Calculated properties

| Formula | Symmetry | System | Method | Volume [Å³/atom] | experimental value |
|---|---|---|---|---|---|
| GeSi2 | I41/amd | at 0.5 GPa | r²SCAN | 20.8 | - |
| CuGe2Ta | P4/nmm | - | optB88-vdW | 15.7 | - |
| K2PbTe4Zr | P2/m | - | PBEsol | 34.2 | - |
| AuCu2GeLa4 | Pmm2 | - | HSE06 | 26.8 | - |
| NbPt3 | P63/mmc | - | SCAN | 15.2 | NbPt3 (P21/m): volume 15.35 Å³/atom (diffraction) |
| MgHfIrAl | F-43m | - | vdW-DF-C09 | 16.2 | - |
| Ru3V2Zn | P4/mmm | ε_[001] = -0.8%, uniaxial | PBEsol | 13.1 | - |
| LaAuAlSi2 | I4mm | - | r2SCAN+D3(BJ)-ATM | 19.6 | - |
| N2SSc3 | Immm | - | SOGGA11 | 13.5 | - |
| Mg6SnS8 | Fm-3m | - | PET-MAD-S 1.6 (machine-learned potential) | 18.9 | - |
| AlAs3B3P | Pm | - | r²SCAN | 15.4 | - |
| Ag2Al2La | I4/mmm | biaxial ε∥ = +0.75%, (110) plane | r²SCAN | 21.7 | - |
| Mg5Se2Te3 | I-4m2 | -1.6% uniaxial strain along [001] | SevenNet-0 (machine-learned potential) | 31.2 | - |
| CoGeIrTi | I-4m2 | - | PET-OMat-S (machine-learned potential) | 13.6 | - |
| Li2AcInSe3S | Cm | - | HSE06 | 24.3 | - |
| IrSSi | P21/c | - | PBEsol | 15.6 | - |
| CHf2N4 | P-3m1 | - | r²SCAN | 12.2 | - |
| Al2PSb | R3m | at a pressure of 4 GPa | PET-MAD-S 1.6 (machine-learned potential) | 23.4 | - |
| Zn6Te5S | Cm | -1% biaxial strain in the (001) plane | rVV10 | 27.4 | - |
| antifluorite dimagnesium silicide | - | biaxial ε∥ = +1%, (111) plane | N12 | 20.2 | unstrained Mg2Si (Fm-3m): volume 21.34 Å³/atom (diffraction) |
| AlLaZn | Imm2 | biaxial ε∥ = -1%, (001) plane | r²SCAN | 22.8 | - |
| MgSnTe2 | R-3m | - | PBEsol | 28.6 | - |
| wurtzite CdS | P63mc | - | Stillinger-Weber (force field) | 24.8 | volume 25.12 Å³/atom (diffraction) |
| GeNbTi | Pmm2 | - | PBEsol | 16.2 | - |
| MgSrZn | P4/nmm | - | PET-OMAD-S (machine-learned potential) | 27.2 | - |
| Ca2P2O7 (dicalcium diphosphate) | C2/m | - | r2SCAN+rVV10 | 12.9 | Ca2P2O7 (P41): volume 12.27 Å³/atom (diffraction) |
| AuCuSi2Sr | F222 | - | r²SCAN | 18.6 | - |
| MgSiO3 (magnesium metasilicate) | C2/m | - | PBEsol | 10.0 | MgSiO3 (Pbca): volume 10.43 Å³/atom (diffraction) |
| MgN4NiTh2 | Pmm2 | - | PBEsol | 14.6 | - |
| CN | Pnnm | - | r2SCAN+D3(BJ) | 6.1 | - |
| InNbO4 (indium orthoniobate) | Pnc2 | biaxial ε∥ = +2.4%, (001) plane | PBEsol | 12.4 | unstrained InNbO4 (P2/c): volume 11.96 Å³/atom (diffraction) |
| AuCd | Pnma | - | MACE-MPA-0 (machine-learned potential) | 19.4 | AuCd (Pm-3m): volume 18.30 Å³/atom (diffraction) |